Calculated properties

compound  symmetry  system  method  remark  result  expt.
Li2ThAs2  P-3m1  -  r²SCAN-L  -  formation energy -1.2 eV/atom  -
Sr₃Al₃Si₂VO₁₄  P321, trigonal  -  DFT-PBEsol  -  shear modulus (Hill average) 51.11 GPa; Young's modulus (Hill average) 132.4 GPa; elastic constant C11 161.1 GPa; elastic constant C12 74.47 GPa; elastic constant C13 73.69 GPa  -
Sc₄TiAsTe₂  P2/m, monoclinic  -  DFT-r2SCAN  not the ground state  mean distance from the Ti site to its 6 nearest neighbours 2.948 Å  -
CaNS3  R-3  -  r²SCAN+rVV10  -  density of states within about 0.2 eV of the Fermi level 0.162 states/eV per atom  -
SrPbSi  Pnma, orthorhombic  -  DFT-HSE06  -  theoretical band gap 0.0 eV  -
Ba₂MnNbO₆  Fm3̄m, cubic  moments aligned ferromagnetically  AM05+SOC  -  theoretical band gap 0.0 eV  -
AgGaO₂  Pna2₁, orthorhombic  -0.5% (100) biaxial strain  DFT-PBEsol  -  volume 13 Å³/atom  unstrained AgGaO2 (Pna21): volume = 13.59 Å³/atom (293 K, diffraction)
ScNbMnFe  P4/nmm, tetragonal  -  TM  -  density of states within about 0.4 eV of the Fermi level 0.962 states/eV per atom; largest spin moment on one atom 0.016 μB  -
HfCr2N  Amm2  -  DFT-r2SCAN  doubtful  density 8.611 g/cm³; mean distance to the nearest neighbour 2.050 Å  -
Sr₂MgSe₃  P3̄m1, trigonal  at the lattice parameters of Sr₂MgS₃  DFT-HSE06  -  elastic constant C33 122.5 GPa; elastic constant C44 56.75 GPa; Poisson's ratio (Hill average) 0.297; longitudinal speed of sound in a polycrystal 5.143 km/s; transverse speed of sound in a polycrystal 2.764 km/s; elastic Debye temperature 319.0 K  -
ScNbN₂  P3m1, trigonal  -  BLYP  doubtful: it includes the strain energy of another functional's geometry  formation energy -1.6 eV/atom  -
A15 Nb3Ge  Pm-3n  -  DFT-HSE06  doubtful: it includes the strain energy of another functional's geometry  formation energy -0.4 eV/atom  -
Ba₃ZrTi₂O₉  Amm2, orthorhombic  under 12 GPa pressure  GW (G₀W₀@r²SCAN)  -  theoretical smallest direct gap 3.786 eV  -
ScFeGe  I4/mmm  spins ferromagnetic  DFT-PBEsol  -  lattice constant a 3.885 Å; lattice constant c 12.50 Å; density 6.107 g/cm³; mean distance to the nearest neighbour 2.513 Å  -
In₄GaYN₆  P3, trigonal  -  SevenNet-l3i5+D3(BJ) (machine-learned potential)  without LO-TO splitting  highest zone-center phonon frequency 581 cm-1  -
Ag₄SiGeS₆  Cm, monoclinic  under 4 GPa pressure  DFT-r2SCAN  -  longest distance from Ag to its first shell of neighbours 2.660 Å; change in volume -7.231 %  -
FeNiSn  F4̄3m, cubic  -  MS-PBEl  -  volume 16 Å³/atom  -
CrMnPt4Al2  P4mm  -  AM05  -  density of states within about 0.4 eV of the Fermi level 0.523 states/eV per atom; largest spin moment on one atom 3.557 μB  -
Cu₅Ge  C2/m, monoclinic  -  DFT-r2SCAN  -  formation energy 0.0 eV/atom  -
pyrite IrO₂  -  under 20 GPa pressure  MS-PBEl  -  density of states within about 0.4 eV of the Fermi level 0.592 states/eV per atom  -
Ba₆NiAu  P3̄1c, trigonal  applied [11̄00]–[0001] shear of +0.75%  PET-OMAD-S (machine-learned potential)  -  energy relative to the unstrained cell 0.056 meV/atom; shear stress 0.054 GPa  -
CaHfN₂  P4/nmm, tetragonal  -  DFT (LDA)  -  hole mass (harmonic mean over directions) 0.594 m_e  -
LaAuCu2  R3m  -  SevenNet-l3i5 (machine-learned potential)  -  volume 20 Å³/atom  -
Fe₄Cd₃Ge  P4/mmm, tetragonal  -  DFT-PBEsol  -  transverse speed of sound in a polycrystal 2.417 km/s; elastic Debye temperature 332.1 K  -
ZnMn₂SnO₆  R3, rhombohedral  spins antiparallel between neighbouring (0001) planes  mTASK  -  largest spin moment on one atom 4.606 μB  -
Zr2InN  P63/mmc  -  DFT-HSE06  -  density of states within about 0.2 eV of the Fermi level 0.344 states/eV per atom  -
Al₃SbO₇  R3m, rhombohedral  -  DFT-r2SCAN  -  density 4.235 g/cm³; mean distance to the nearest neighbour 1.815 Å; lattice constant a 8.073 Å; lattice constant c 6.559 Å; mean distance from the Sb site to its 4 nearest neighbours 1.855 Å  -
Sr₂OTe  P4/nmm, tetragonal  under 2 GPa pressure  MGGAC  -  onset of strong absorption (10 per μm) 3.843 eV; reflectance at 589 nm 14.25 %; refractive index at 589 nm 2.213; extinction coefficient at 589 nm 0.000; refractive index at 193 nm 2.465; extinction coefficient at 193 nm 1.266  -
SiSSe  P2₁/c, monoclinic  +2% uniaxial deformation along [001]  r²SCAN+D3(BJ)  doubtful: two programs disagree under rev-vdW-DF2  mean electron effective mass 0.68 m_e  -
Cr₂Pd₃Pt₅  Pm, monoclinic  moments aligned ferromagnetically  DFT-HSE06  doubtful: the cell isn't fully relaxed  formation energy -0.2 eV/atom  -
SrCaN4  C2  at 2 GPa  DFT-r2SCAN  -  longest distance from N to its first shell of neighbours 1.235 Å; change in volume -2.624 %  -
Tl₂MnSiS₄  I4̄2m, tetragonal  at the lattice parameters of Tl₂MnSiSe₄  HISS  -  largest spin moment on one atom 4.601 μB  -